tetragonal AgAlSe₂ (silver aluminium selenide) (space group P4̄m2, no. 115), (001) plane strained biaxially by +3%, remaining dimensions unchanged
functional: PET-MAD-S 1.6 (machine-learned potential)
energy relative to the unstrained cell: 15.32 meV/atom
mean in-plane stress, positive in tension: 3.148 GPa

cubic BeO₂ (beryllium peroxide) (space group Pa3̄, no. 205)
functional: PBEsol
remark: without LO-TO splitting
highest zone-center phonon frequency: 939 cm-1

In3Al2P4As (space group Imm2)
functional: PBEsol
transverse speed of sound in a polycrystal: 2.923 km/s
elastic Debye temperature: 337.6 K
hole mass (harmonic mean over directions): 0.204 m_e

trigonal TiWAl₁₀ intermetallic (space group P312, no. 149)
functional: PET-OMat-S (machine-learned potential)
volume: 15.8 Å³/atom

Sr8SnPbO12 (space group R-3), +2% uniaxial strain along [11-20]
functional: r²SCAN
lattice constant c: 12.09 Å
density: 5.755 g/cm³
mean distance to the nearest neighbour: 2.292 Å
shortest distance from Sr to its first shell of neighbours: 2.476 Å
longest distance from Sr to its first shell of neighbours: 3.015 Å
mean transverse strain: -0.544 %

rhombohedral Lu₂AsSb (space group R3̄m, no. 166)
functional: GAM
formation energy: -0.58 eV/atom

monoclinic Hf₂O₃ (hafnium sesquioxide) (space group C2/m, no. 12), +1.5% strain applied along the [010] axis
functional: r2SCAN+SOC
density of states within about 0.2 eV of the Fermi level: 0.344 states/eV per atom

KBrCl6 (space group C2/m)
functional: r²SCAN
remark: doubtful
mean electron effective mass: 0.76 m_e

tetragonal Np₂Rh₂In intermetallic (space group P4/mbm, no. 127)
functional: WC+SOC
net magnetic moment: 1.16 μB/atom

Pd6Mg2B (space group Fm-3m)
functional: PBEsol
remark: without LO-TO splitting
highest zone-center phonon frequency: 590 cm-1

monoclinic C₁₆H₁₁BrO (space group P2₁/c, no. 14)
functional: vdW-DF2
theoretical band gap: 1.96 eV

tetragonal Zn₂SnSiP₄ (space group I4̄, no. 82)
functional: r²SCAN
elastic constant C13: 60.62 GPa
elastic constant C33: 128.1 GPa
elastic constant C44: 65.17 GPa
Poisson's ratio (Hill average): 0.247
longitudinal speed of sound in a polycrystal: 6.088 km/s
transverse speed of sound in a polycrystal: 3.528 km/s

monoclinic MgSbSe₂I (space group C2/m, no. 12)
functional: PET-OMAD-S (machine-learned potential)
formation energy: -0.75 eV/atom

trigonal KNiAu₃C₆N₆ (space group P312, no. 149)
functional: r²SCAN
largest spin moment on one atom: 1.675 μB

trigonal rubidium magnesium bismuth chloride (RbMgBiCl₆) (space group P312, no. 149), external pressure of 3 GPa
functional: MACE-MPA-0 (machine-learned potential)
volume: 28.8 Å³/atom

monoclinic magnesium cadmium telluride (MgCd₂Te₃) (space group Cc, no. 9), +1% strain applied along the [010] axis
functional: HSE06
mean electron effective mass: 0.14 m_e

IrNi6Au (space group P4/mmm)
functional: PBEsol
formation energy: 0.05 eV/atom

orthorhombic W₂ZrPd₄Ge₂Si₂ (space group Immm, no. 71)
functional: PET-OMat-S (machine-learned potential)
formation energy: -0.36 eV/atom

NiPd7Al8 (space group Cm)
functional: PET-OMat-S (machine-learned potential)
lowest optical phonon at the zone centre (negative if imaginary): 60.89 cm⁻¹

2H-tungsten telluride, +1.5% strain applied along the [112̄0] axis
functional: r2SCAN+rVV10
median energy of the optical transitions: 3.530 eV
energy relative to the unstrained cell: 2.221 meV/atom
uniaxial stress, positive in tension: 1.836 GPa

rhombohedral Li₆UO₆ (hexalithium uranate) (space group R3̄m, no. 166), +2% isotropic strain within the (0001) plane
functional: PBEsol
volume: 11.7 Å³/atom
expt.: unstrained Li6UO6 (R-3m): volume = 11.35 Å³/atom (diffraction)

AgBi2F8 (space group C2/m)
functional: r²SCAN
formation energy: -2.22 eV/atom

monoclinic Mg₆Zn₃HgS₂Te₈ (space group Cm, no. 8), -2% isotropic strain within the (100) plane
functional: r²SCAN
theoretical smallest direct gap: 0.841 eV

monoclinic calcium lanthanum silver sulfide (Ca₂LaAgS₄) (space group P2/m, no. 10)
functional: r²SCAN
remark: doubtful: it includes the strain energy of another functional's geometry
formation energy: -1.97 eV/atom

rock-salt lanthanum monosulfide
functional: PBEsol
bulk modulus: 90 GPa
expt.: bulk modulus = 89 GPa

monoclinic strontium zirconium oxide (Sr₂Zr₃O₈) (space group C2/m, no. 12)
functional: rigid-ion Morse (force field)
shear modulus (Hill average): 39.69 GPa
Young's modulus (Hill average): 105.1 GPa
Poisson's ratio (Hill average): 0.324
longitudinal speed of sound in a polycrystal: 5.733 km/s
transverse speed of sound in a polycrystal: 2.926 km/s
elastic Debye temperature: 388.2 K

Ta3VCrN5 (space group R3m)
functional: HISS
theoretical band gap: 0.00 eV

monoclinic SbGa₃Se₆ (space group P2₁/m, no. 11), fixed SbAs₃Se₆ cell
functional: rev-vdW-DF2
mean electron effective mass: 0.23 m_e

monoclinic Ag₂AuGa₄ intermetallic (space group C2/m, no. 12)
functional: PBEsol
mean distance from the Ga site to its first shell of neighbours: 2.789 Å

tetragonal strontium barium sulfide (Sr₄BaS₅) (space group I4/mmm, no. 139)
functional: WC
theoretical band gap: 2.23 eV

trigonal TaNbCo₄ intermetallic (space group P3̄m1, no. 164)
functional: r2SCAN+rVV10
net magnetic moment: 1.20 μB/atom

Al5Ga3N4As4 (space group Cm)
functional: PET-MAD-S 1.6 (machine-learned potential)
bulk modulus: 90 GPa